Compound & Symmetry & Case & experiment & Method & Remark & Calculated VBM–CBM gap [eV] \\
\hline
orthorhombic AlAsCo$_2$Ta$_2$ & Fdd2 & - & - & HSE06 & - & 1.31 \\
monoclinic AlIn$_5$P$_6$ & Pm & biaxially strained by +2.25% in the (010) plane, cell otherwise fixed & - & HSE06 & - & 1.37 \\
triclinic Bi$_2$In$_4$Se$_9$ & P$\bar{1}$ & - & - & B1WC & - & 1.28 \\
LaY5Sc2O12 & P1 & at 3 GPa & - & HSE06 & - & 6.08 \\
tetragonal As$_2$GeNi$_7$ & I4/mmm & - & - & PBEsol & - & 0.00 \\
rhombohedral ordered Ga$_{0.25}$Al$_{0.75}$As & R3m & ε$_{biax}$ = -2% in the (0001) plane & unstrained Ga0.25Al0.75As (alloy, F-43m): band gap 2.0 eV (300 K, indirect, Schottky barrier photoresponse) & PBEsol & - & 1.09 \\
alpha-CTa$_2$ & P$\bar{3}$m1 & ε$_{biax}$ = -1.5% in the (10$\bar{1}$0) plane & unstrained CTa2 (P-3m1): band gap 0 eV (a metal, no gap) & HSE06 & - & 0.00 \\
rhombohedral ordered Ba$_{0.5}$Sr$_{0.5}$TlI$_3$ & R3 & uniaxial strain ε = +3% along [0001] & - & PBE0 & - & 4.85 \\
titanite-type CaGe$_2$O$_5$ & C2/c & P = 8 GPa & - & HSE06 & - & 5.10 \\
BaAl2Ga2O7 & P63/m & at 6 GPa & - & HSE06 & - & 6.07 \\
InSeF & C2/m & - & - & SCAN+rVV10 & - & 1.34 \\
NaAgGaBO4 & I-4 & - & - & HSE06 & - & 3.08 \\
Pt3PdS8 & R-3m & - & - & HSE06+D3(BJ) & - & 0.94 \\
orthorhombic GaNaSTe & Ima2 & P = 4.5 GPa & - & HISS+SOC & - & 2.24 \\
triclinic ordered AgAl$_{0.5}$In$_{0.5}$S$_{0.5}$Te$_{1.5}$ & P1 & - & - & SOGGA11-X & - & 3.24 \\
monoclinic MgSe$_3$Sn$_2$ & C2/c & - & - & PBEsol & - & 0.00 \\
Eu2MnH6 & P-3m1 & on the lattice of Eu2MgH6 & - & HSE06 & doubtful & 1.68 \\
2H-MoTe2 & P63/mmc & +3% shear strain between [11-20] and [0001] & unstrained MoTe2 (2H, P63/mmc): band gap 1.0 eV & TASK & - & 1.09 \\
Pb3FeNb2O9 & P-3m1 & - & - & r2SCAN+rVV10 & - & 0.00 \\
NbS & P-6m2 & +2% biaxial strain in the (10-10) plane & - & HSEsol & - & 0.00 \\
CdPb4S5 & I4/mmm & on the lattice of CdPb4Se5 & - & HSE06 & - & 1.66 \\
tetragonal Fe$_3$Pt$_4$Si & I4/mmm & - & - & HSE06 & - & 0.00 \\
triclinic C$_{18}$H$_{10}$F$_2$N$_2$O$_4$ & P$\bar{1}$ & P = 1 GPa & - & HSE06+D3(BJ) & - & 0.00 \\
trigonal AsB$_4$P$_3$ & P3m1 & - & - & PBEsol+D3(BJ) & - & 0.92 \\